[DFT-PBE] Ga2 In1 N3 (P-3m1), cadmium incorporated on the indium sublattice (CdIn), 1 out of 4 (remark: doubtful: the moment doesn't fit the electron count, so bands are partly filled on this k-mesh): total spin magnetic moment of the cell = 0.775 μ_B, highest spin moment of any atom = 0.059 μ_B
[AM05] ScInN2 (R-3m), neutral Sc-on-In antisite, 28-atom cell, from the pure elements (remark: doubtful: it includes the strain energy of another functional's geometry): E_f = -4.32 eV
[DFT-HSE06] Janus SnSSe (P3m1), two-dimensional structure, 4 ML: calculated VBM–CBM gap = 1.10 eV [measured: SnSSe (alloy, P-3m1): band gap 1.59 eV (nanostructure, diffuse reflectance)]
[PET-MAD-S 1.6 (machine-learned potential)] C3 Ge3 Si5 Sn1 (Pm) (remark: doubtful: the cell and its end members may not have kept one structure): mixing energy relative to SnSi5Ge6 and SnSi5C6 in the Pm structure = 316.3 meV/atom
[r²SCAN+D3(BJ)] Bi3 Sb1 Se1 Te5 (Cm) (remark: doubtful: it includes the strain energy of another functional's geometry): formation energy per atom = -0.24 eV atom⁻¹
[DFT-r2SCAN] willemite-II silicon nitride, neutral nitrogen self-interstitial (N_i), 28-atom host supercell: total spin magnetic moment of the cell = 1 μ_B, highest spin moment of any atom = 0.336 μ_B
[DFT-PBEsol] YN (yttrium nitride), (001)-oriented film, ca. 7 Å thick, outermost yttrium exchanged for indium: vacuum work function = 4.94 eV
[HSE06@PBE] Ta2O5 (Cmmm), (010) surface, 13.0 Å film: ionization potential = 6.83 eV
[vdW-DF] Ba2 O6 Sn1 Ti1 (Fm-3m), bismuth incorporated on the tin sublattice (BiSn), 1 out of 4 (remark: doubtful): total spin magnetic moment of the cell = 0.407 μ_B, highest spin moment of any atom = 0.076 μ_B
[PET-OMat-S (machine-learned potential)] hexagonal hafnium diboride, neutral hydrogen interstitial (H_i), 24-atom supercell, Hf-rich conditions: E_f = 1.37 eV
[DFT-r2SCAN] K2NaAlF6 (dipotassium sodium hexafluoroaluminate) (Fm-3m), neutral potassium vacancy (VK), 40-atom supercell, referenced to the pure elements: E_f = 7.36 eV
[DFT-r2SCAN] wurtzite aluminum nitride(10-10), 10.8 Å thick: surface formation energy = 2.44 J/m2
[DFT-r2SCAN] O1-nickel dioxide (P-3m1), two-dimensional structure, 2 ML: electron effective mass m* = 0.88 m_e
[DFT-r2SCAN] C1 Hf1 N2 Zr2(10-10) (P-3m1), 5.6 Å thick (remark: doubtful: it includes the strain energy of another functional's geometry): surface formation energy = 2.87 J/m2
[DFT-PBEsol] Mo1 N2 Nb1 (P-3m1), manganese incorporated on the molybdenum sublattice (MnMo), 1 out of 8: substitution energy = -0.46 eV
[DFT-PBE] Ge1 La1 Pt2 Si1 (P4/nmm): calculated VBM–CBM gap = 0.00 eV
[SevenNet-0 (machine-learned potential)] Mg4 O5 Zn1(010) (Immm), 6.3 Å thick: surface formation energy = 0.85 J/m2
[DFT-PBEsol] Al1 Ga1 In1 N3 (P3m1): a = 3.263 Å, c-axis length = 16.09 Å
[PBE+D3(BJ)] Hf1 S4 Sn1 (C2/m), two-dimensional structure, 1-layer: E_vac − E_CBM = 6.20 eV
[DFT-PBEsol] Mo1 Se4 W1 (Pmmn), two-dimensional structure, 2 ML: E_vac − E_CBM = 3.90 eV
[rev-vdW-DF2] Si2CGe (I-42d), (110) surface, 7.0 Å film (remark: doubtful: it includes the strain energy of another functional's geometry): surface formation energy = 1.65 J/m2
[DFT-PBE] Ge1 O4 Si1 (C2221), neutral silicon vacancy (VSi), 24-atom supercell, referenced to the pure elements: E_f = 14.37 eV
[DFT (LDA)] Bi1 Sb1 Sn1 Te4 (P21/m): compression modulus = 41 GPa
[DFT-PBEsol] ZnSnN2 (P3m1), (11-20) surface, 5.1 Å film: ionization potential = 5.42 eV